At the AM05 level, orthorhombic AlInGa2Sb4 (P222) (1:1 superlattice) (remark: doubtful: it includes the strain energy of another functional's geometry) shows a formation enthalpy of 0.03 eV/atom. According to LDA, a two-dimensional (2D) nanosheet of NbOS (bilayer, parallel stacking, O above a hollow site) has a mean density of states in a window of roughly ±0.2 eV centred on E_F of 1.188 states/eV per atom. According to PBEsol+D3(BJ), tetragonal SrZnF4 (P4/mmm) has an average electron effective mass of 0.47 m_0. At the MACE-MPA-0 (machine-learned potential) level, tetragonal VS2 (I-42d) shows a formation enthalpy of -0.62 eV/atom. According to MS2, trigonal TaNbCN (P3m1) (3:3 superlattice) has a calculated bandgap of 0.00 eV. At the PET-OMAD-S (machine-learned potential) level, orthorhombic ZrTi2VSi2Ge2 (Pmm2) (1:1 superlattice) shows a max. Γ phonon freq. (computed cell) of 394.7 1/cm. According to GGA-PBE, tetragonal TiCo2Al (P4/mmm) has an atomic volume of 12.5 Å^3/atom. At the WC level, tetragonal Fe3Ni (P4/mmm) shows a mean density of states in a window of roughly ±0.4 eV centred on E_F of 1.120 states/eV per atom, a spin polarization P close to the Fermi level of -43.81 % and a largest local magnetic moment (spin contribution) of 2.602 μB. According to r²SCAN+rVV10, a two-dimensional (2D) nanosheet of MoS2 (bilayer, parallel stacking, S above a hollow site) (remark: doubtful) has an E_vac − E_CBM of 4.24 eV. According to GGA-PBE, monoclinic AlGaPSb (Pm) (1:1 superlattice) has a formation enthalpy of -0.25 eV/atom. According to PET-OMAD-S (machine-learned potential), hexagonal V4C2AsP (P-6m2) (1:1 superlattice) has a formation enthalpy of -0.72 eV/atom. At the PW91 level, hexagonal ZrC (P6_3/mmc) shows an atomic volume of 13.0 Å^3/atom. In the lab, ZrC (Fm-3m) shows a volume of 12.98 Å³/atom (298 K, diffraction). According to SevenNet-0 (machine-learned potential), hexagonal TaNb5C6 (P-62m) has a bulk modulus B of 299 GPa. According to PET-OMat-S (machine-learned potential), cubic perovskite BaTiO3 has an atomic volume of 13.1 Å^3/atom. Measurements on it find a volume of 12.87 Å³/atom (diffraction). According to GGA-PBEsol, rhombohedral Na2TaNbO6 (R3) (remark: doubtful) has a reciprocal of the direction-averaged inverse hole effective mass of 4.599 m_0. At the LDA level, a two-dimensional (2D) nanosheet of Ge2SbBiSe5 (double layer, interlayer rotation 180°, Se over a subsurface Se site) shows a calculated bandgap of 0.33 eV. At the vdW-DF-cx level, tetragonal BaPbHfSnO6 (P4mm) (1:1 superlattice) (remark: doubtful) shows a reciprocal of the direction-averaged inverse hole effective mass of 1.681 m_0. At the RPBE level, orthorhombic TaNbAsP (Pmm2) (4:4 superlattice) shows an atomic volume of 17.2 Å^3/atom. According to PET-OMat-S (machine-learned potential), diamond-cubic Ge (Fd-3m) has an atomic volume of 24.0 Å^3/atom. When it is measured, the volume is 22.63 Å³/atom (diffraction). According to rVV10, a two-dimensional (2D) nanosheet of InGaS2 (bilayer, 180° twist, S on top of In) (remark: doubtful) has an E_vac − E_VBM of 6.46 eV. At the vdW-DF-cx level, rhombohedral In2GaAlO6 (R3) shows an average electron effective mass of 0.22 m_0. According to GW (G0W0@PBE), orthorhombic TiSiO4 (Cmmm) has a calculated bandgap of 2.80 eV. At the PW91 level, trigonal Ga2Al2SiCO2 (P3m1) (2:2 superlattice) (remark: doubtful: it includes the strain energy of another functional's geometry) shows a formation enthalpy of -0.60 eV/atom. At the GGA-PBEsol level, LiAlPBr (P63mc) shows a formation enthalpy of -0.21 eV/atom. At the PET-OMat-S+D3(BJ) (machine-learned potential) level, a two-dimensional (2D) nanosheet of Bi2S3 shows a formation enthalpy of -0.41 eV/atom. At the GGA-PBE level, monoclinic CoNi3Si8 (C2/m) (remark: doubtful: it includes the strain energy of another functional's geometry) shows a formation enthalpy of -0.38 eV/atom. At the r²SCAN level, orthorhombic PdPtGe2 (Pmc2_1) (remark: doubtful: it includes the strain energy of another functional's geometry) shows a formation enthalpy of -0.46 eV/atom. At the SevenNet-l3i5 (machine-learned potential) level, tetragonal Sn2Pb2Se2TeS (P4/mmm) (1:1 superlattice) shows a formation enthalpy of -0.43 eV/atom. At the TPSS level, Pb2CGe (P63mc) (remark: doubtful: it includes the strain energy of another functional's geometry) shows a formation enthalpy of 1.02 eV/atom. At the GGA-PBE level, hexagonal HfN (P6_3/mmc) shows a density of 13.61 g/cc, a ⟨d_NN⟩ of 2.275 Å, a lattice constant a of 3.155 Å, a c-axis lattice parameter of 5.448 Å and a mean bond length at the Hf site for 6-fold coordination of 2.275 Å. Experimentally, HfN (fcc, Fm-3m) has a density of 13.84 g/cm³ (theoretical density). At the RPBE level, L10 NiPd (P4/mmm) (1 + 1 superlattice) shows an atomic volume of 13.6 Å^3/atom. According to GGA-PBEsol, SiGeO4 (F-43m) (1 + 1 superlattice) has an atomic volume of 18.9 Å^3/atom.